Calculated properties

According to DFT-r2SCAN, Nb15TaB16 (Cmm2) has a total magnetic moment per atom of 0.0 μB/atom.

At the r2SCAN+rVV10 level, Zr6MnLi2Cl15 (I4/mmm) shows a density of 3.49 g/cm³, an energy above the convex hull of competing phases of 6 meV atom⁻¹ and a crystal binding energy relative to isolated atoms of 4.58 eV atom⁻¹.

According to DFT-r2SCAN, monoclinic Mo2HfO8 (C2/c) has an elastic shear modulus of 48 GPa and a Young modulus of 126 GPa.

At the r2SCAN+rVV10 level, RuSb7As24Te48 (Cm) shows a formation energy from the elements of 0.0 eV atom⁻¹.

At the DFT (LDA) level, vulcanite (CuTe) shows a density of 7.50 g/cm³, an energy above the convex hull of competing phases of 1 meV atom⁻¹ and a DOS at the Fermi level of 0.35 per eV per atom. As measured, CuTe (Pmmn) has a density of 7.1 g/cm³ (vulcanite, calculated from unit cell, X-ray).

According to DFT-r2SCAN, Al2Ti5CN2 (R-3m) has a formation energy from the elements of -1.2 eV atom⁻¹.

At the DFT-r2SCAN level, FeNb2B2 (2 0 1) (P4/mbm) shows a surface energy per unit area of 3.0 J m-2.

According to r2SCAN+rVV10, ZnIn2Se4 (I-4) has a hydrogenic donor ionization energy ED of 19.6 meV, an orbit radius of a donor electron in the hydrogenic model of 36.0 Å and a static relative permittivity εr screening a point charge of 10.2.

At the r2SCAN+D4 level, Ir2La4Br (R-3m) shows a density of 7.60 g/cm³, an energy above the convex hull of competing phases of 22 meV atom⁻¹ and a DOS at the Fermi level of 0.58 per eV per atom.

At the HSE06 with spin-orbit coupling where it matters, averaged at 300 K, over all directions level, CdZnGe2P4 (I-4) shows an average hole effective mass (HSE06) of 0.49 mₑ.

At the DFT-r2SCAN level, B20 RhGe (P213) shows a formation energy from the elements of -0.5 eV atom⁻¹. Experimentally, RhGe (Pnma) has a formation enthalpy of -110 kJ/mol (by direct synthesis calorimetry).

According to DFT-r2SCAN, the (100) surface of Fe5Ni6Ge (Immm) has a vacuum work function of 4.6 eV.

According to r2SCAN+rVV10, Ni2TaTe2 (0 0 1) (Pnma) (NM calculation) has a surface energy per unit area of 0.2 J m-2.

At the DFT-r2SCAN level, LaAu4Cd2 (I4/mmm) shows a density of 13.13 g/cm³, an energy above the convex hull of competing phases of -40 meV atom⁻¹, a crystal binding energy relative to isolated atoms of 3.42 eV atom⁻¹ and a DOS at the Fermi level of 0.41 per eV per atom.

At the r2SCAN+rVV10 level, TiBe (Pm-3m) shows a formation energy from the elements of -0.2 eV atom⁻¹.

According to DFT-r2SCAN, neutral v_O in Cr2SiO4 (Fddd) (in the oxygen-rich limit) has an E_form of 5.6 eV.

At the DFT-r2SCAN level, baddeleyite-type NbON (P21/c) (remark: no self-trapped carrier was found) shows a self-trapping energy EST of a hole of 0.00 eV.

According to DFT-r2SCAN, C15 Co2Zr (1 0 0) (Fd-3m) has a surface energy per unit area of 2.4 J m-2.

According to HSE06 with spin-orbit coupling where it matters, over all directions, CaFe2O4-type Ho2BaO4 (remark: without spin-orbit coupling) has a conduction-band effective mass of 0.61 mₑ.

At the r2SCAN+rVV10 level, the (10-1) surface of Y5HfN6 (C2/m) shows a vacuum work function of 1.9 eV.

At the r2SCAN+rVV10 level, Ga2InTe3 (C2/m) shows a theoretical bandgap of 1.3 eV.

According to r2SCAN+rVV10, CrNi5 (Cmmm) (remark: the magnetic order is undecided) has a maximum local magnetic moment of 2.34 Bohr magnetons, a net magnetization of 0.90 T, an abs((N_↑ − N_↓)/(N_↑ + N_↓)) at EF of 9 % and an energy gain of the FM state over the most stable alternative spin configuration of 4 meV per magnetic atom.

According to DFT-r2SCAN, Co2CaP2 (I4/mmm) has a total magnetic moment per atom of 0.3 μB/atom.

According to r2SCAN0, m-HfO2 has a theoretical bandgap of 6.9 eV. Measurements on HfO2 (P21/c) find a band gap of 6.0 eV (monoclinic, approximate).